| Crystal | Symmetry | Case | Method | Remark | Result | measured |
|---|---|---|---|---|---|---|
| cubic SrSi2 | - | - | revTPSS | doubtful: it includes the strain energy of another functional's geometry | E_f -0.4 eV/atom | SrSi2 (I41/amd): formation enthalpy = -120.9 kJ/mol (298 K, Knudsen effusion mass spectrometry and weight loss) |
| L10 NiPd | No. 123 | (1 1 0) surface, 9.6 Å film | PBE | - | electron work function 5.0 eV | - |
| PtCoO2 | No. 166 | (11-20) surface, 7.0 Å film | PBEsol | - | surface formation energy 1.8 J/m^2 | - |
| In2NP | No. 26 | (1 1 0) surface, 16.6 Å film | HSE06 | - | calculated VBM–CBM gap 1.0 eV | - |
| TaMoSe2Te2 | No. 156 | bismuth substitutional on tellurium (BiTe) (next to 3 Mo), under +1.2% of biaxial strain in the (0001) plane, 25% Bi | LDA (VWN) | doubtful | average DOS within approximately ±0.4 eV of the Fermi level 0.607 states/eV per atom | - |
| MgZn3O4 | P-43m | - | PET-OMat-S (machine-learned potential) | - | average volume per atom 12 Å^3/atom | - |
| CdMg3SeTe2S | No. 25 | - | LDA | - | E_f -0.9 eV/atom | - |
| SnBiSbSe4 | No. 160 | - | rVV10 | - | E_f -0.4 eV/atom | - |
| rock-salt HfN | - | (1 1 0) surface, 4.8 Å film | PBE | - | surface formation energy 2.7 J/m^2 | - |
| Pb3CdS4 | No. 166 | (11-20) surface, 4.1 Å film | PBE | - | conduction band minimum below the vacuum level 2.9 eV | - |
| Ge2Si4C | Cm | Mg substituting for Si (site 1 of 8), 1 in 16 | PBE | - | average DOS within approximately ±0.4 eV of the Fermi level 0.118 states/eV per atom | - |
| Hg2PBr | No. 160 | (11-20) surface, 6.5 Å film | LDA | - | surface formation energy 0.3 J/m^2 | - |
| MnP-type PdSi | No. 62 | (1 0 0) surface, 8.3 Å film | PBE | - | calculated VBM–CBM gap 0.0 eV | bulk PdSi (B31, Pnma): band gap = 0 eV (a metal, no gap) |
| LiAgTe | No. 216 | (1 1 0) surface, 4.6 Å film | HSE06@PBE | - | calculated minimum direct band gap 2.251 eV | - |
| NiP2 | - | slab cut parallel to the (001) plane, about 14 Å thick | PBE | - | calculated VBM–CBM gap 0.0 eV | - |
| La4Au2CuAgAl12 | No. 107 | - | vdW-DF-cx | - | average DOS within approximately ±0.4 eV of the Fermi level 0.294 states/eV per atom; excess enthalpy over a mechanical mixture of P4mm La2AuAgAl6 and P4mm La2AuCuAl6 -0.910 meV atom⁻¹ | - |